DFT results

With DFT (r2SCAN), we obtain for CaAlGe2 (P-3m1) a density of 4.01 g cm⁻³, a ΔE vs. competing phases of 14 meV atom⁻¹, a cohesive energy per atom of 3.86 eV per atom and a DOS at EF of 0.08 per eV per atom.
Calculations on CdI2-type MgI2 (P-3m1) with HSE06+D3 yield a theoretical smallest direct gap of 4.87 eV, a theoretical band gap with SOC of 4.04 eV, a density of 4.77 g cm⁻³ and a ΔE vs. competing phases of -704 meV atom⁻¹. Experimentally, it has a density of 4.43 g/cm³ (298 K).
With DFT (r2SCAN), we obtain for a (0001) slab of TbMn6Ge6 (P6/mmm) a specific surface energy of 1.6 J m⁻².
Calculations on CaFeSi2O6 hedenbergite with r2SCAN+U yield a shear modulus G of 51 GPa and an elastic modulus (E) of 134 GPa. Experiment gives it a shear modulus of 61.8 GPa (Brillouin scattering).